Calculations on triclinic C6H12Se2 (space group #2) with PET-OMAD-S+D3(BJ) (machine-learned potential) yield a V/N of 10 Å³ per atom.
Calculations on cubic InCo2Mn (space group #225) with MACE-MPA-0 (machine-learned potential) yield a longitudinal wave velocity of the polycrystalline aggregate of 5.134 km/s, a polycrystalline transverse sound velocity of 2.740 km/s and a Debye temperature derived from elastic moduli of 381.3 K.
Calculations on trigonal W2TaSe4Te2 (space group #156) with HSE06 yield a D(E) averaged from about 0.2 eV below to about 0.2 eV above E_F of 0.460 states/eV per atom.
Experiment gives SnIr (P63/mmc) a volume of 19.05 Å³/atom (diffraction). Calculations on rhombohedral SnIr (space group #166) with PBEsol yield a V/N of 18 Å³ per atom.
Calculations on monoclinic CdClI (space group #11) (uniaxial strain ∥ [001]: +3.6%) with GLLB-SC yield a calculated E_g^dir of 3.721 eV.
With LDA, we obtain for orthorhombic Zr3GeP (space group #63) a D(E) averaged from about 0.2 eV below to about 0.2 eV above E_F of 0.654 states/eV per atom.
With r2SCAN, we obtain for monoclinic Ca4Cd2As2BiSb (space group #8) (at the lattice parameters of Ca4Mg2As2BiSb) a mean NN distance of 2.859 angstrom and a mean distance d_avg of the 4 nearest atoms from the Cd site of 2.838 angstrom.
With rSCAN, we obtain for CuF3 (space group C2/m) (+4.5% shear strain between [010] and [001]) a max. atomic spin moment m_s of 1.171 Bohr magnetons.
With r2SCAN, we obtain for hexagonal AlZnNb4C2 (space group #187) a formation energy per atom of -0.5 eV/atom.
With r2SCAN, we obtain for orthorhombic Ga5Ti3 (space group #47) a unit-cell edge length a of 3.836 angstrom, a unit-cell parameter b of 3.996 angstrom, a c of 8.082 angstrom, a crystallographic density D_x of 6.598 g/cm^3 and a mean NN distance of 2.699 angstrom.
With sX-LDA, we obtain for orthorhombic WGeO4 (space group #52) (-2% isotropic strain within the (001) plane) a calculated E_g^dir of 1.376 eV.
Calculations on monoclinic Ta2Hf3N5 (space group #12) with r2SCAN yield a minimum first-shell coordination distance d_min of Ta of 2.212 angstrom and a first-shell Ta bond distance (max.) of 2.352 angstrom.
With r2SCAN, we obtain for rhombohedral GaIr3B (space group #166) a V/N of 14 Å³ per atom.
With MACE-MPA-0 (machine-learned potential), we obtain for LiBi4Ta3O14 (space group C2/c) a lowest optical-branch frequency at the BZ center (negative for an imaginary mode) of 40.27 cm-1.
With mBJ, we obtain for orthorhombic Al8P7As (space group #42) a calculated E_g^dir of 2.345 eV.
Calculations on orthorhombic Sn2PbSe3 (space group #71) (+1.5% isotropic strain within the (001) plane) with r²SCANh yield a strain energy of 5.113 meV per atom and an avg. in-plane stress (+ = tension) of 1.814 GPa.